compound & symmetry & case & experiment & method & remark & result \\
\hline
BiSbTe3 & - & sheet & - & MACE-MPA-0+D3(BJ) (machine-learned potential) & - & lowest optical-branch frequency at the BZ center (negative for an imaginary mode) 43.75 cm⁻¹ \\
cubic GdLaPt4 & F-43m & - & - & PET-OMat-S (machine-learned potential) & - & average volume per atom 19.8 A^3/atom \\
Li3As & Fm-3m & - & Li3As (P63/mmc): volume = 16.27 Å³/atom (diffraction) & optB88-vdW & - & average volume per atom 14.3 A^3/atom \\
4H hexagonal silver & - & started as P63/mmc & Ag (phase not stated): band gap = 0 eV (a metal, no gap) & PW91 & - & theoretical VBM–CBM gap 0.00 eV \\
cubic LaAg & Pm-3m & - & volume = 26.58 Å³/atom (diffraction) & PBE & - & average volume per atom 28.1 A^3/atom \\
wurtzite indium antimonide & - & - & InSb (zincblende, F-43m): formation enthalpy = -30.5 kJ/mol (300 K) & r2SCAN & - & formation energy -0.23 eV atom⁻¹ \\
ScGe2SbSe5 & P3m1 & - & - & PBE0 & - & theoretical lowest direct band-gap energy E_dir 1.622 eV \\
Ir2Cu & Fm-3m & - & - & PBEsol & - & density of states within about 0.2 eV of the Fermi energy 1.460 states/eV per atom; mean magnitude of the group velocity on the Fermi surface 3.556 10⁵ m/s \\
orthorhombic magnesium titanate & Imma & - & MgTiO3 (geikielite, R-3): band gap = 3.7 eV & LDA & - & theoretical lowest direct band-gap energy E_dir 1.942 eV \\
tetragonal Ca4PSbO & I4mm & -0.8% biaxial strain in the (001) plane & - & PBE+D3(BJ) & - & hole conductivity effective mass (directional harmonic mean) 0.326 mₑ; E_strain 1.296 meV per atom; average of the two in-plane principal stresses (tension taken as positive) -1.127 GPa \\
rhombohedral CuZnPb2O6 & R3 & - & - & MACE-MPA-0 (machine-learned potential) & - & lowest optical-branch frequency at the BZ center (negative for an imaginary mode) 93.88 cm⁻¹ \\
4H-SiC & P63mc & started as P63mc & density = 3.21 g/cm³ (4H), a = 3.079, c = 10.073 Å (4H) & PBE & - & ρ_calc 3.172 g/cc; mean nearest-neighbour distance 1.894 Å; cell parameter a 3.094 Å; unit cell dimension c 10.13 Å; minimum distance from Si to any other atom 1.893 Å \\
hexagonal B2NP & P-6m2 & - & - & GFN1-xTB (tight binding) & doubtful: it relaxed to a cell whose proportions differ from the given one's by over 8% & arithmetic mean of the Voigt and Reuss shear moduli 18.13 GPa; polycrystalline Young's modulus (Hill) 51.49 GPa; elastic stiffness c11 402.6 GPa; elastic stiffness c12 392.1 GPa; elastic stiffness c13 12.01 GPa; elastic stiffness c33 30.64 GPa \\
Sn2Si3Ge5 & R3m & - & - & rVV10 & doubtful: it includes the strain energy of another functional's geometry & formation energy 0.12 eV atom⁻¹ \\
monoclinic manganese phosphorus trisulfide & C2/m & +2.25% uniaxial strain along [010] & unstrained MnPS3 (monoclinic, C2/m): optical gap = 3.0 eV & PBE0 & - & theoretical lowest direct band-gap energy E_dir 3.767 eV \\
orthorhombic HfTiNb2N4 & Pmm2 & - & - & PET-MAD-S 1.6 (machine-learned potential) & - & lowest optical-branch frequency at the BZ center (negative for an imaginary mode) 160.2 cm⁻¹ \\
orthorhombic La3ScAl2O9 & Cmmm & - & - & MACE-MPA-0 (machine-learned potential) & - & average volume per atom 11.9 A^3/atom \\
monoclinic MnZnTe2 & Cm & - & - & LDA & - & formation energy -0.17 eV atom⁻¹ \\
tetragonal ordered Sc0.5In0.5N & P4/mmm & - & - & PBEsol & - & bulk modulus 194 GPa \\
Ga2TeSe & P3m1 & - & - & MACE-MPA-0+D3(BJ) (machine-learned potential) & - & lowest optical-branch frequency at the BZ center (negative for an imaginary mode) 14.80 cm⁻¹ \\
orthorhombic Ba3SrZr2O8 & Amm2 & - & - & WC & doubtful & hole conductivity effective mass (directional harmonic mean) 1.796 mₑ \\
tetragonal Ga2Al2B3As7 & I-4m2 & +2.4% uniaxial strain along [100] & - & PBEsol & - & average volume per atom 18.9 A^3/atom \\
orthorhombic ZrNb3Si4 & Pmm2 & - & - & PET-OMat-S (machine-learned potential) & - & average volume per atom 16.7 A^3/atom \\
rhombohedral Mg4SnSeTe4 & R3m & - & - & LDA & - & theoretical VBM–CBM gap 0.00 eV \\
ordered W0.25Mo0.75S2 & - & sheet, +1.5% uniaxial strain along a shortest lattice vector & - & PBE & - & hole conductivity effective mass (directional harmonic mean) 2.448 mₑ \\
orthorhombic ScInGaN3 & Imm2 & - & - & PBEsol & - & polycrystalline transverse sound velocity 3.137 km/s; Debye temperature from elastic wave velocities 439.0 K \\
orthorhombic Hf2ZrCN2 & Imm2 & - & - & r2SCAN+rVV10 & doubtful: it includes the strain energy of another functional's geometry & formation energy -1.83 eV atom⁻¹ \\
SrCaPI & Pmm2 & - & - & PBE+D3(BJ) & doubtful & average ε∞ 4.715; long-wavelength index of refraction (isotropic average) 2.171 \\
Ru2Ni2Cu & C2/m & - & - & MACE-MPA-0 (machine-learned potential) & - & average volume per atom 12.5 A^3/atom \\
monoclinic Ga6N5P & Cm & +1% biaxial strain in the (001) plane & - & GFN1-xTB (tight binding) & - & average volume per atom 14.7 A^3/atom \\
orthorhombic CaBiI & Fmmm & - & - & PBE & - & formation energy -0.86 eV atom⁻¹ \\
rhombohedral MoRe & R-3m & - & - & SevenNet-l3i5 (machine-learned potential) & - & formation energy 0.11 eV atom⁻¹ \\